Calculated properties

At the PBEsol+DMFT level, CoFeAu2F12 (P-1) shows a largest lasting moment of a d shell in the paramagnet of 4.757 μB and a largest instantaneous moment of a d shell of 4.782 μB.
At the BEEF-vdW level, a neutral missing Mg atom (site 4 of 4) in Sn6Ni5Mg4 (Cm) (45-site supercell) shows a density of states within about 0.4 eV of the Fermi level of 0.492 states/eV per atom.
At the HSE06 hybrid DFT level, a substitutional Cd impurity at the Tl site (site 1 of 2) in Tl2LaRbI6 (R3) (1 in every 6 substituted) shows a calculated widest gap near the Fermi level of 1.616 eV, a calculated gap between filled and empty levels of 0.782 eV, a net spin moment of the cell of 1 μB and a largest spin moment on one atom of 0.486 μB.
At the HSE06 hybrid DFT level, a neutral Al-on-Ga antisite in AlGaMgO4 (C2/m) (42-site supercell) shows a calculated widest gap near the Fermi level of 5.737 eV and a calculated gap between filled and empty levels of 5.737 eV.
When V2O5 (C2/m) is measured, the volume is 12.42 Å³/atom (diffraction). According to rVV10, divanadium pentoxide (V2O5) (C2/m) (remark: doubtful: it relaxed to a cell whose proportions differ from the given one's by over 8%) has a volume of 12.9 Å³/atom.
At the r2SCAN meta-GGA level, a substitutional Ta impurity at the Zr site in Co4NbZr (F-43m) (1 in every 4 substituted) shows a density of states within about 0.4 eV of the Fermi level of 1.054 states/eV per atom, a spin polarisation near the Fermi level of 1.96 %, a net spin moment of the cell of 22.2 μB and a largest spin moment on one atom of 1.569 μB.
At the DFT-LDA level, CuCa4 (P-1) shows a density of states within about 0.4 eV of the Fermi level of 1.038 states/eV per atom.
At the DFT (PBEsol) level, LaY3Sb3Bi (Immm) shows an energy of mixing from La4Sb3Bi and Y4Sb3Bi in the I4/mmm structure of 20.24 meV/atom.
At the r2SCAN meta-GGA level, Ga6MoNbZr8 (I-42m) shows a density of 7.306 g/cm³, a mean distance to the nearest neighbour of 2.759 Å, a lattice constant a of 10.72 Å, a lattice constant c of 5.288 Å, a mean distance from Nb to its 6 nearest neighbours of 2.704 Å and a mean distance from Mo to its 6 nearest neighbours of 2.683 Å.
At the PET-OMAD-S (machine-learned potential) level, Ir4PdTi11 (Cc) (two widely spaced dopants) (remark: doubtful: the cell, or its vacuum, may be too small for this result) shows an interaction energy of the pair (negative for attraction) of 0.137 eV.
According to optB88-vdW, the (110) surface of MgTi2Nb (P4/mmm) (11.7 Å film) has a density of states within about 0.2 eV of the Fermi level of 1.384 states/eV per atom.
According to HISS, a Pb7Se6Te(001) slab (C2/m) (9.6 Å thin film) has a calculated smallest direct gap of 1.558 eV.
At the DFT (PBEsol) level, Ba2Y2Ge2O (I4/mmm) shows a lowest optical phonon at the zone centre (negative if imaginary) of 69.23 cm⁻¹.
At the r2SCAN meta-GGA level, the (11-20) surface of WMo3Ru4 (P-6m2) (5.5 Å film) shows a work function of 4.39 eV.
At the r2SCAN meta-GGA level, InScN2 (Pmc21) shows a mean electron mass of 0.35 m_e.
According to rVV10, SnZnS2 (P63mc) has a volume of 24.3 Å³/atom.
According to HSE06 hybrid DFT, a WV2Si2(100) slab (P4/mbm) (9.7 Å thin film) has a work function of 4.73 eV.
At the TM level, InAu2Mg3 (Pmc21) (remark: doubtful: it includes the strain energy of another functional's geometry) shows an energy of formation of -0.35 eV/atom.
At the r2SCAN meta-GGA level, an Ag2RhMg3(10-10) slab (P-3m1) (7.8 Å thin film) shows a surface energy of 1.28 J/m2.
According to r2SCAN+D3(BJ)-ATM, a substitutional Ga impurity at the Mg site in Ti2MgCaO6 (R3) (1 in every 4 substituted) has a net spin moment of the cell of 1 μB and a largest spin moment on one atom of 0.115 μB.
At the vdW-DF-C09 level, NbTaSc2Ge2 (P-4m2) shows a calculated band gap of 0.00 eV.
According to HSEsol, a neutral missing Sc atom in Pb2RuScO6 (P21/c) (40-site supercell) (remark: not the ground state) has a net spin moment of the cell of 9.002 μB and a largest spin moment on one atom of 1.528 μB.
According to SCAN, a substitutional Se impurity at the O site (3-fold site) in Ni4MgO8 (R-3m) (1 in every 16 substituted) (remark: not the ground state) has a net spin moment of the cell of 4 μB and a largest spin moment on one atom of 1.680 μB.
At the r2SCAN meta-GGA level, Cd8O5SeTe2 (Pmm2) shows a volume of 21.0 Å³/atom.
At the HSE06 hybrid DFT level, the (100) surface of TaV5C4 (C2/m) (12.3 Å film) shows a density of states within about 0.2 eV of the Fermi level of 0.483 states/eV per atom.
At the r2SCAN-L level, Ru6ScP4 (P-6m2) shows a density of states within about 0.4 eV of the Fermi level of 0.479 states/eV per atom.
At the HSEsol level, a film, in (010) orientation, of calcium magnesium dioxide (CaMgO2) (thickness ~9 Å, Cd replacing the outermost Mg atoms) shows a calculated band gap of 3.33 eV.
In the lab, Ga2Te5 (I4/m) shows a smallest direct gap of 1.36 eV (film, optical absorption corrected for scattering). At the r2SCAN+D3(BJ) level, Ga2Te5 (Cmc21) shows a calculated smallest direct gap of 1.016 eV.
At the SCAN+rVV10 level, the (110) surface of Ca3SnSe4 (P4/mmm) (5.9 Å film) (remark: doubtful: it includes the strain energy of another functional's geometry) shows a surface energy of 0.44 J/m2.
At the r2SCAN meta-GGA level, a substitutional Ni impurity at the Co site in CoIr7 (Fm-3m) (1 in every 4 substituted) shows a substitution energy of 0.12 eV.
According to MACE-MPA-0 (machine-learned potential), the (010) surface of KCNS (Pbcm) (16.4 Å film) has a surface energy of 0.20 J/m2.
At the r2SCAN meta-GGA level, Ca4Bi4O8IBr2Cl (P1) shows a hole mass (harmonic mean over directions) of 2.147 m_e.